Simulation summary

1. Heusler Ru2TiSn [Fm-3m]: PET-OMATPES (a learned potential that was trained on r²SCAN), at its own relaxed structure and not DFT's formation energy -0.65 eV per atom
2. VAg₃O₄ [C2/c]: MS2 formation energy -1.08 eV per atom
3. SnAu₂K₂S₄ [P1̄]: vdW-DF-cx formation energy -0.68 eV per atom
4. SbF₃ [Ama2]: PET-OMATPES (a learned potential that was trained on r²SCAN), at its own relaxed structure and not DFT's formation energy -2.51 eV per atom [observed: formation enthalpy = -915.5 kJ/mol (orthorhombic, 298 K)]
5. Cs₂Sb [Pnma]: revPBE+D3 formation energy -0.36 eV per atom
6. zinc-blende InSb [F4̄3m]: r²SCAN+rVV10, corrected for spin-orbit coupling formation energy -0.20 eV per atom [observed: formation enthalpy = -0.16 eV/atom (298 K, thermochemical tables)]
7. ferroelectric NaNO₂: RPBE formation energy -0.78 eV per atom [observed: formation enthalpy = -358.65 kJ/mol (298 K)]
8. HgCs₂Cl₄ [Pnma]: DFT-PBEsol formation energy -1.49 eV per atom
9. CrB-type PdZr: PBE+D3 formation energy -0.65 eV per atom [observed: PdZr (Cm): formation enthalpy = -122.6 kJ/mol (high-temperature mixing calorimetry at 1400 K)]
10. wurtzite AlN [P6₃mc]: optB86b-vdW formation energy -1.58 eV per atom [observed: formation enthalpy = -1.648 eV/atom (298.15 K)]
11. B3 AlSb: BEEF-vdW, with its ensemble's spread formation energy -0.17 eV per atom [observed: formation enthalpy = -12.44 kcal/mol (sphalerite, 298 K, extrapolated from 800 K with constant ΔCp, solid-electrolyte emf)]
12. B2 AlRu: B3LYP formation energy -0.85 eV per atom [observed: formation enthalpy = -124.1 kJ/mol (powder, direct synthesis calorimetry)]
13. AlNaGe [P4/nmm]: BLYP formation energy -0.28 eV per atom
14. NbCsB₂O₆ [Pmn2₁]: PBE0 formation energy -2.62 eV per atom
15. WAl4 [Cm]: LAK formation energy -0.13 eV per atom
16. monoclinic GaTlSe₂: BLYP (remark: it relaxed far from the starting structure) formation energy -0.62 eV per atom
17. C-type Lu₂O₃: r²SCAN+rVV10 formation energy -3.92 eV per atom [observed: formation enthalpy = -452.8 kcal/mol, or -3.927 eV/atom (298 K, combustion calorimetry)]
18. δ-NaAsSe₂: revTPSS formation energy -0.59 eV per atom
19. alpha-GeTe [R3m]: r²SCAN0 formation energy 0.00 eV per atom [observed: formation enthalpy = -49.6 kJ/mol (at 298 K)]
20. ErCl₃ [C2/m]: BEEF-vdW, with its ensemble's spread formation energy -2.45 eV per atom [observed: formation enthalpy = -998.7 kJ/mol (298 K)]
21. K2O2 [Cmce]: DFT-PBEsol formation energy -1.11 eV per atom [observed: formation enthalpy = -494.1 kJ/mol (298.15 K)]
22. Pt₃Ho [Pm3̄m]: optB86b-vdW formation energy -1.08 eV per atom
23. CsSCN [Pnma]: PBE+D3 formation energy -0.49 eV per atom [observed: formation enthalpy = -50 kcal/mol (298 K, thiocyanate)]
24. BiPbO₂Cl [Cmcm]: DFT-r2SCAN formation energy -1.43 eV per atom
25. USi₂ [I4₁/amd]: vdW-DF-cx formation energy -0.32 eV per atom [observed: formation enthalpy = -131 kJ/mol (direct-reaction calorimetry)]
26. KNb3O8 [Cmcm]: rVV10 formation energy -2.81 eV per atom
27. MnGeAs₂ [I4̄2d]: r²SCANh formation energy -0.24 eV per atom
28. delafossite PdCoO₂: revPBE formation energy -0.71 eV per atom
29. cubic SiP₂: RPBE formation energy -0.08 eV per atom
30. K2WO4 [C2/m]: r²SCAN+D4 formation energy -2.38 eV per atom [observed: formation enthalpy = -1510.3 kJ/mol]
31. L12 Rh₃Nb: revPBE+D3 formation energy -0.56 eV per atom
32. AlV₂C MAX phase: SCAN formation energy -0.58 eV per atom [observed: formation enthalpy = -188.3 kJ/mol, or -0.4879 eV/atom (298 K, from measured equilibrium temperature)]